First-principles data

PBE predicts that MgIn [P4/mmm, #123] (+2% biaxial strain in the (110) plane, other dimensions held) has a mean distance to the nearest neighbour of 3.228 Å, a shortest distance from Mg to its first shell of neighbours of 3.228 Å and a longest distance from Mg to its first shell of neighbours of 3.291 Å.

PET-OMat-S (machine-learned potential) predicts that PrNi2Sb2 [I4/mmm, #139] (at 1.5 GPa) (remark: not the ground state) has a volume of 20 Å³/atom.

PBEsol predicts that TaNbN2 [Imm2, #44] (-1% biaxial strain in the (100) plane) has a longest distance from N to its first shell of neighbours of 2.210 Å and a strain normal to the (100) plane of 0.627 %.

PET-OMat-S+D3(BJ) (machine-learned potential) predicts that HfGeSn3S5Se5 [P3m1, #156] has a formation energy of -0.6 eV/atom.

EAM (force field) predicts that Ti2AlCu [P4mm, #99] has a shear modulus (Hill average) of 24.12 GPa, a Young's modulus (Hill average) of 64.63 GPa, an elastic constant C11 of 126.5 GPa, an elastic constant C12 of 43.47 GPa, an elastic constant C13 of 66.70 GPa and an elastic constant C33 of 61.86 GPa.

PBE predicts that VSnS4 [Imma, #74] (remark: without LO-TO splitting) has a highest zone-center phonon frequency of 320 cm-1.

MACE-MPA-0 (machine-learned potential) predicts that BiAlPAs [P3m1, #156] has an elastic constant C11 of 87.67 GPa, an elastic constant C12 of 43.15 GPa, an elastic constant C13 of 35.64 GPa, an elastic constant C33 of 60.73 GPa and an elastic constant C44 of -14.73 GPa.

LDA predicts that SiGe5N8 [Pm, #6] has a mean electron effective mass of 0.32 m_e.

PBEsol predicts that NaLiCo2O4 [Pmm2, #25] (remark: doubtful) has a density of states within about 0.2 eV of the Fermi level of 0.375 states/eV per atom.

PBE+D3(BJ) predicts that LiMg2 [P-3m1, #164] (+1.5% uniaxial strain along [11-20]) has a density of states within about 0.2 eV of the Fermi level of 0.421 states/eV per atom.

PBEsol+D3(BJ) predicts that KSbF6 [P42/mcm] has a mean electron effective mass of 0.94 m_e.

Measurements on CaFCl (P4/nmm) find a volume of 17.23 Å³/atom (diffraction). PBE gives matlockite-type CaFCl a volume of 17 Å³/atom.

PBEsol gives TiCo6Ge6 [P6/mmm, #191] a calculated band gap of 0.0 eV.

MACE-MPA-0 (machine-learned potential) predicts that CdIn2GeO6 [P-6m2, #187] has a volume of 14 Å³/atom.

PBE+D3(BJ) predicts that Sn4PbGe3 [Pm, #6] (+1.5% shear strain between [010] and [001]) has a calculated band gap of 0.0 eV.

PBE gives CoPt2Ni9 [Cmmm, #65] a density of states within about 0.4 eV of the Fermi level of 1.455 states/eV per atom, a spin polarisation near the Fermi level of -61.58 % and a largest spin moment on one atom of 1.868 μB.

r2SCAN+rVV10 predicts that Sc3BBi [Pm-3m, #221] has a density of states within about 0.2 eV of the Fermi level of 0.515 states/eV per atom.

PBE gives RuNiAl2 [P4/mmm] (+0.8% biaxial strain in the (001) plane) a lattice constant a of 3.026 Å, a lattice constant c of 5.693 Å, a density of 6.808 g/cm³, a mean distance to the nearest neighbour of 2.568 Å, a shortest distance from Al to its first shell of neighbours of 2.567 Å and a longest distance from Al to its first shell of neighbours of 3.026 Å.

r2SCAN gives ZrTiSn2 [Pmn21, #31] (-2.25% biaxial strain in the (010) plane, other dimensions held) (remark: doubtful) a density of states within about 0.2 eV of the Fermi level of 0.335 states/eV per atom.

PBEsol predicts that HfTi2N2O [I4mm] has a volume of 10 Å³/atom.

PET-OMAD-S (machine-learned potential) predicts that cubic SrTiO3 [Pm-3m] (+1% biaxial strain in the (001) plane) has an energy relative to the unstrained cell of 2.617 meV/atom and a mean in-plane stress, positive in tension of 3.495 GPa.

HSE06 gives WMoTe4 [P-6m2, #187] (+4.5% biaxial strain in the (0001) plane) a calculated smallest direct gap of 1.052 eV.

PBEsol predicts that zinc-blende SiGe [F-43m] (+1% biaxial strain in the (001) plane, other dimensions held) has an energy relative to the unstrained cell of 2.438 meV/atom and a mean in-plane stress, positive in tension of 1.855 GPa.

PBEsol predicts that Nd2BiO2 [I4/mmm, #139] has a density of states within about 0.2 eV of the Fermi level of 2.226 states/eV per atom, a spin polarisation near the Fermi level of 93.48 % and a largest spin moment on one atom of 2.896 μB.

LDA gives Ti3MoS8 [P-6m2] (remark: doubtful) a density of states within about 0.4 eV of the Fermi level of 0.294 states/eV per atom.

LDA predicts that an ultrathin sheet of Ga3As2N (on the lattice of Ga3P2N) has a mean electron effective mass of 0.12 m_e.

PET-MAD-S 1.6 (machine-learned potential) predicts that MoC (molybdenum monocarbide) [P63/mmc, #194] has an energy relative to the P3m1 structure of -245.0 meV/atom.

r2SCAN gives layered hexagonal AlN [P63/mmc] (+1.5% biaxial strain in the (10-10) plane) an energy relative to the unstrained cell of 4.519 meV/atom and a mean in-plane stress, positive in tension of 4.893 GPa.

WC gives CdSnPbCl6 [P312, #149] a mean electron effective mass of 0.37 m_e.

PBEsol gives Pb3Sn2TiO9 [Pm, #6] a volume of 13 Å³/atom.

PBEsol predicts that Mg5ZnO6 [P31m, #157] (at 15 GPa) has a lowest optical phonon at the zone centre (negative if imaginary) of 151.2 cm⁻¹, a mean electronic relative permittivity of 3.161, a long-wavelength refractive index (mean over directions) of 1.778 and a birefringence (extraordinary less ordinary index) of 0.028.

Measurements on unstrained Li2GeO3 (Cmc21) find a volume of 10.66 Å³/atom (diffraction). PBEsol gives Li2GeO3 [Cmc21] (-1.6% biaxial strain in the (001) plane) a volume of 10 Å³/atom.